Simulation summary

DFT (LDA) run on CsI3 (R-3m, #166) finished: mean atomic volume = 42.7 Å³/atom; vs measured: CsI3 (Pnma): volume 47.45 Å³/atom (diffraction)